DFT results

When orthorhombic GaAl4N5 (Imm2) is calculated with DFT-r2SCAN, the polycrystalline transverse sound velocity is 5.771 km/s and the θ_D^el is 867.6 K.
When InSiTe3 (P-31m) (+0.5% biaxial strain in the (0001) plane) is calculated with rev-vdW-DF2, the elastic strain energy is 0.396 meV per atom and the average in-plane stress (σ_xx + σ_yy)/2 (tensile > 0) is 0.430 GPa.
We ran DFT-PBEsol on SrCa3Pt2Pd (R3m) (R3m order with 25% unlike pairs) and found that its computed bandgap energy is 0.0 eV.
We ran rev-vdW-DF2 on orthorhombic GeS (Pmma) and found that its volume per atom is 27 Å^3/atom. As measured, GeS (Pnma) has a volume of 20.48 Å³/atom (diffraction).
When HgZn4SSe4 (R3m) is calculated with PET-MAD-S 1.6 (machine-learned potential), the Hill shear modulus is 26.06 GPa, the aggregate Young's modulus Y (VRH) is 68.18 GPa, the elastic tensor component C11 is 96.41 GPa, the elastic tensor component C12 is 39.31 GPa, the elastic tensor component C13 is 36.46 GPa and the elastic tensor component C33 is 116.5 GPa.
When Ta7Cu6 (R-3m) is calculated with PET-MAD-S 1.6 (machine-learned potential), the volume per atom is 15 Å^3/atom.
When Bi2Se3 (P-3m1) is calculated with rev-vdW-DF2, the elastic tensor component C13 is 17.69 GPa, the elastic tensor component C33 is 36.71 GPa, the elastic tensor component C44 is 8.54 GPa and the Voigt-Reuss-Hill Poisson ratio ν_VRH is 0.302.
We ran DFT-r2SCAN on tetragonal Ba3LiMg4 (P4/mmm) and found that its E_form is 0.0 eV atom⁻¹.
When cubic Sc3Sn (Pm-3m) is calculated with DFT-PBEsol, the volume per atom is 22 Å^3/atom.
When monoclinic AuAg4CuSn4 (Pm) (under biaxial strain of +1% in the (001) plane) is calculated with DFT-PBEsol (remark: doubtful), the density of electronic states g(E) within roughly 0.2 eV on either side of the Fermi level is 0.319 states/eV per atom.
When cubic MgMnRh2 (Fm-3m) (cell parameters taken from MgTaRh2) is calculated with PBEsol+DMFT, the largest local d moment surviving at long times in the paramagnet is 3.931 μ_B and the largest equal-time local magnetic moment of any d shell is 4.041 μ_B.
When LiLuNiPb (F-43m) (+0.5% biaxial strain in the (001) plane) is calculated with rev-vdW-DF2 (remark: doubtful: the gap is so narrow that the bands may be inverted), the direction-averaged hole mass m_h (harmonic mean) is 0.223 m_0.
We ran DFT-HSE06 on monoclinic Fe2Co2Cu5Au3 (Cm) (under biaxial strain of -0.5% in the (001) plane) and found that its net magnetic moment μ is 0.9 μB per atom.
We ran DFT-PBEsol on tetragonal SrLaCu2Ga12 (I4/mmm) and found that its computed bandgap energy is 0.0 eV.
We ran HSE06+BSE on monoclinic TeSe3O8 (Pm) (uniaxial strain ∥ [010]: +1%) and found that its binding energy E_b of the lowest-energy direct exciton is 0.682 eV, its E_X (lowest bright state) is 4.185 eV, its absorption edge at α = 10 μm⁻¹ is 4.039 eV, its reflectivity at 589 nm is 15.41 % and its optical constant n at 589 nm is 2.292.
We ran DFT-r2SCAN on Pb3CdSSe3 (Cm) and found that its volume per atom is 27 Å^3/atom.